Crystal, Symmetry, measured, Theory, Result
orthorhombic Sc₂Ni₃Pd₃, "Pmmm, #47", -, DFT (r2SCAN), site moments (Sc) -0.07 μB
orthorhombic CsHgPuSe₃, "Cmcm, #63", -, r²SCAN+rVV10, site moments (Pu) 4.86 μB
Mn2VGa, Fm-3m, "ordered moment = 1.28 μB (for Mn, with roughly 8% anti-site disorder, at 6 K, by neutron diffraction), ordered moment = 0.7 μB (for V, with roughly 8% anti-site disorder, at 6 K, by neutron diffraction)", DFT (r2SCAN), site moments (Mn) 3.38 μB; site moments (V) -2.01 μB; site moments (Ga) -0.04 μB
tetragonal PaPuN₂Se, "I4mm, #107", -, DFT (r2SCAN), site moments (Pa) 0.12 μB; site moments (Pu) 4.22 μB; site moments (N) -0.06 μB; site moments (Se) -0.04 μB
Cs2NbBr6, Fm-3m, -, r²SCAN+rVV10, site moments (Nb) 0.70 μB
triclinic Li₂MgCrF₆, "P1, #1", -, r²SCAN+U, site moments (Cr) 3.12 μB
MgHf5Co6, Immm, -, DFT (r2SCAN), site moments (Mg) -0.06 μB
hexagonal Cr₄GeC₂As, "P6̄m2, #187", -, DFT (r2SCAN), site moments (Ge) 0.10 μB; site moments (As) -0.13 μB
tetragonal Hf₂FeRh, "P4/mmm, #123", -, DFT (r2SCAN), site moments (Hf) -0.19 μB; site moments (Fe) 1.53 μB; site moments (Rh) 0.07 μB
orthorhombic Fe₅Ni₆Ir, "Immm, #71", -, DFT (r2SCAN), site moments (Ir) 0.70 μB
monoclinic EuGa₂Br₈, "C2/m, #12", -, r²SCAN+rVV10, site moments (Eu) 6.89 μB
rhombohedral Fe₆CoPd₁₂, "R3̄, #148", -, DFT (r2SCAN), site moments (Fe) 3.35 μB; site moments (Co) 2.25 μB